{"formula": "KInO2", "sg": "R-3m", "xc": "DFT (LDA)", "volume [Å³/atom]": 16.2}
{"formula": "B2 LuZn", "case": "-1.6% (001) biaxial strain", "xc": "rev-vdW-DF2", "volume [Å³/atom]": 20.5, "observed": "unstrained LuZn (Pm-3m): volume = 21.27 Å³/atom (diffraction)"}
{"formula": "V10CuAu", "sg": "C2/m", "xc": "DFT (r2SCAN)", "volume [Å³/atom]": 13.4}
{"formula": "orthorhombic KCNS", "case": "uniaxial strain ε = +1% along [100]", "xc": "DFT-PBEsol", "volume [Å³/atom]": 20.6, "observed": "unstrained KCNS (Pbcm): volume = 20.93 Å³/atom (diffraction)"}